Compound	Space group	System	measured	Method	Remark	Result
germanium-doped GaSb containing 40 mol% AlSb, with a dopant concentration of 10^18.6 cm⁻³, after growth in 10^−3 bar of hydrogen at 450 °C and anion share 0.5 followed by annealing at 350 °C	-	-	-	VASP (PBEsol with hybrid band edges)	in holes, at the solubility limit	log10 of the maximum achievable doping in cm⁻³ 19.06
orthorhombic chromium sulfur bromide	Pmmn	-	ordered moment = 3.09 μB (for Cr, at 1.8 K, by neutron diffraction, on a powder), saturation moment per atom = 0.9167 μB (orthorhombic layered van der Waals, single crystal, in a saturating field, magnetization)	r2SCAN+rVV10	the magnetic order is undecided	maximum atomic magnetic moment μ_max 2.78 μB; magnetization 0.52 T; energy change from FM to the most stable non-FM ordering 0.0 meV per magnetic atom
delafossite CuCoO2	R-3m	-	volume = 10.05 Å³/atom (diffraction)	r²SCAN	-	V/N 10 Å³ per atom
hexagonal barium beryllium oxide BaBe3O4	P-62c	-	-	HSE	-	calculated minimum direct energy gap 5.99 eV
Cu on Pd(100) (strain −2%, substrate temperature 290 K, deposition rate 0.001 ML/s)	-	-	-	GGA-PBE	-	activation energy for terrace diffusion 0.634 eV; downward interlayer diffusion barrier 0.487 eV
orthorhombic yttrium oxynitrate	Pcca	-	-	r2SCAN+rVV10	-	E_form -1.9 eV per atom
scheelite-type yttrium orthovanadate	-	-	-	PET-OMat, on slabs that it relaxed and DFT didn't	-	⟨γ⟩_Wulff (MLIP-only slab relaxation) 0.77 J m-2; percentage of total facet area on the dominant form of the equilibrium habit, from slabs relaxed by a machine-learned force field (MLFF) alone 33 %; Wulff shape flatness (slabs relaxed with an MLIP only) 1.32; Wulff shape elongation (slabs relaxed with an MLIP only) 1; Wulff shape sphericity from slabs relaxed only with a machine-learned potential 0.94
YPb3	Pm-3m	(221) surface	-	GGA-PBE	-	E_surf 0.4 J m-2